{"formula": "MgTe", "sg": "F-43m", "xc": "DFT-LDA", "theoretical largest eigenvalue gap in the neighborhood of the Fermi level [eV]": 2.389, "theoretical HOMO-LUMO energy gap ΔE_HL [eV]": 2.389, "experimental value": "band gap = 3.5 eV (quoted in the Experimental column of Table 1)"}
{"formula": "AgTi₂(001) surface", "sg": "I4/mmm", "case": "17.9 Å slab", "xc": "DFT (PBE)", "surface formation energy [J/m^2]": 2.75}
{"formula": "3R-tungsten disulfide", "sg": "R3m", "xc": "DFT-LDA", "mean atomic volume [Å³/atom]": 17.1, "experimental value": "volume = 17.74 Å³/atom (diffraction)"}
{"formula": "BaIn₄", "sg": "I4/mmm", "xc": "PBE+D3", "electronic DOS in a window of about ±0.4 eV centered on the Fermi energy [states/eV per atom]": 0.303}
{"formula": "CdI2-type tin diselenide", "case": "neutral Cu at an interstitial site, periodic cell with 27 atoms", "xc": "r2SCAN+rVV10", "theoretical largest eigenvalue gap in the neighborhood of the Fermi level [eV]": 0.479, "theoretical HOMO-LUMO energy gap ΔE_HL [eV]": 0.000, "experimental value": "undoped SnSe2 (P-3m1): band gap = 1.02 eV"}
{"formula": "ScInO3", "sg": "R32", "case": "Hg substituting for In, 1 in 8", "xc": "MACE-MPA-0 (machine-learned potential)", "energy of substitution [eV]": 3.87}
{"formula": "MoN₅W₄", "sg": "P6̄m2", "case": "neutral vacant Mo site, periodic cell with 40 atoms", "xc": "DFT (PBEsol)", "electronic DOS in a window of about ±0.4 eV centered on the Fermi energy [states/eV per atom]": 0.466}
{"formula": "hexagonal gallium phosphide", "xc": "rSCAN", "remark": "doubtful: it includes the strain energy of another functional's geometry", "formation energy per atom [eV atom⁻¹]": -0.50, "experimental value": "GaP (zincblende, F-43m): formation enthalpy = -100.2 kJ/mol, or -0.5193 eV/atom (298 K)"}
{"formula": "potassium lutetium tetrafluoride (KLuF₄)", "sg": "R3̄m", "case": "(112̄0) surface, 3.9 Å slab", "xc": "HSE06@PBE", "theoretical energy band gap [eV]": 8.78}
{"formula": "GaAlAsSb", "sg": "P3m1", "case": "(11-20) surface, 8.4 Å film", "xc": "DFT (PBEsol)", "electron affinity χ [eV]": 4.06}
{"formula": "AlAs₂B(112̄0) surface", "sg": "R3m", "case": "5.5 Å slab", "xc": "DFT (PBE)", "electron affinity χ [eV]": 3.80}
{"formula": "C₂TaV", "sg": "P4/mmm", "xc": "r2SCAN meta-GGA", "formation energy per atom [eV atom⁻¹]": -0.62}
{"formula": "CrLiRu₂(110) surface", "sg": "Fm3̄m", "case": "10.3 Å slab", "xc": "DFT (PBEsol)", "remark": "doubtful", "electronic DOS in a window of about ±0.2 eV centered on the Fermi energy [states/eV per atom]": 0.956}
{"formula": "Si2GeSn", "sg": "R3m", "case": "(11-20) surface, 4.1 Å film, hydrogen-capped", "xc": "DFT (PBEsol)", "excess energy per unit surface area vs. the bulk and free H₂ molecules [J/m^2]": 0.236}
{"formula": "GeNa₂O₄Zn(010) surface", "sg": "C2/m", "case": "6.1 Å slab", "xc": "HSE06@PBE", "theoretical energy band gap [eV]": 4.09}
{"formula": "Si₈Ta₃Ti", "sg": "C222", "xc": "r2SCAN meta-GGA", "electronic DOS in a window of about ±0.4 eV centered on the Fermi energy [states/eV per atom]": 0.281}